- tantalum tetratelluride (P4/mcc, tetragonal), -1.2% (001) biaxial strain: HSE06 hybrid DFT theoretical band gap E_g 0.0 eV; vs experimental value: unstrained TaTe4 (P4/mcc): band gap 0 eV (metallic, no gap)
- Mo₄SSeTe₆ (Pm, monoclinic): rev-vdW-DF2 theoretical band gap E_g 0.4 eV
- ordered Si₀.₅Sn₀.₅ (P6₃mc, hexagonal): GGA-PBEsol (remark: doubtful: the gap is so narrow that the bands may be crossed or inverted) theoretical band gap E_g 0.1 eV
- W₂Mo₂S₇Se (P3m1, trigonal), biaxially strained by -1.5% in the (0001) plane, cell otherwise fixed: PBE+D3(BJ) theoretical band gap E_g 0.7 eV